Simulation summary

Within r²SCAN+rVV10, HgSc2Se4 in Fd-3m is found to have a magnetic moment per atom of 0.00 μB/atom.

Within r²SCAN, Cs2LiVS4 in Fddd is found to have a volume per atom of 31.2 Å3/atom. Experiment gives it a volume of 29.98 Å³/atom (diffraction).

Within PBE, LaUPt4 in F-43m is found to have a calculated band-gap energy of 0.00 eV.

Within r²SCAN+U, NaCoIO6 in P312 (remark: the magnetic order is undecided) is found to have a magnetic moment per atom of 0.11 μB/atom.

PmAg5Zn in P4_2/mmc was studied in r²SCAN, where its ρ equals 9.32 g/cc and its density of states at the Fermi energy equals 0.442 per eV per atom.

Within r²SCAN, NaLiCrAs in P4/nmm is found to have a magnetic moment per atom of 0.00 μB/atom.

Within r²SCAN, Hf2CoP in P2_1/m is found to have a ρ of 11.57 g/cc, an E_compound − E_competing phases of 22 meV atom⁻¹, an atomisation energy per atom of 6.13 eV/atom and a density of states at the Fermi energy of 0.60 per eV per atom.

Within PBE, RhReO2Cl4 in C2/m is found to have a volume per atom of 23.5 Å3/atom.

Within PBE, Be2PO2F5 in P1 is found to have a ρ of 1.26 g/cc, an E_compound − E_competing phases of 39 meV atom⁻¹ and an atomisation energy per atom of 5.13 eV/atom.

Within r²SCAN, Zr2Cu3Be14 in R32 is found to have a magnetic moment per atom of 0.00 μB/atom.

TlPt2S3 in P-3m1 was studied in HSE06, where its HSE06 bulk modulus equals 30 GPa, its elastic shear modulus μ at the HSE06 level equals 18 GPa and its elastic modulus E at the HSE06 level equals 44 GPa.

Within PBEsol+DMFT at 600 K, LiNiFeO4 in P2/m (double counting: following, kelvin: 600) is found to have a magnetic-ion contribution to the states at the poorer edge of the DMFT gap (0 if there is no gap or a wide band sets it) of 1 %.

Ca2FeO3Cl2 in C2/m was studied in r²SCAN+U, where its volume per atom equals 18.1 Å3/atom.

Within r²SCAN, HfIr2Be2 in I4/mmm is found to have a volume per atom of 13.5 Å3/atom.

MgIn2S4 in Imma was studied in DD-r²SCANH with spin-orbit coupling, where its excess of the smallest direct bandgap over the fundamental bandgap at the DD-r2SCANH level equals 0.00 eV.

Within r²SCAN+D4, CuGeI3 in P3m1 is found to have a ρ of 5.28 g/cc and an E_compound − E_competing phases of 36 meV atom⁻¹.

CaCo2Sb2 in P4/nmm was studied in PBE, where its formation energy equals -0.33 eV/atom.

Within r²SCAN, InGa3O3N2 in P63mc is found to have a G of 91 GPa and a Young's modulus of 237 GPa.

Cs2PbF6 in Amm2 was studied in HSEsol, where its calculated minimum direct energy gap equals 4.36 eV, its ρ equals 5.57 g/cc and its E_compound − E_competing phases equals 97 meV atom⁻¹.

Within HSE06, KLiSi2 in I-42d is found to have a calculated minimum direct energy gap of 2.17 eV.

Within r²SCAN, CrTiN2 in I4_1/amd is found to have a magnetic moment per atom of 0.56 μB/atom.

Ru2Si in Pnma was studied in r²SCAN, where its ρ equals 9.81 g/cc, its E_compound − E_competing phases equals 39 meV atom⁻¹, its atomisation energy per atom equals 6.15 eV/atom and its density of states at the Fermi energy equals 0.73 per eV per atom. In experiments on it, the density is 9.75 g/cm³ (orthorhombic).

Within r²SCAN+D4, C2N4S2 in C2/m is found to have a volume per atom of 15.2 Å3/atom.

Within PBE, RbMnF4 in R-3 is found to have a formation energy of -2.61 eV/atom.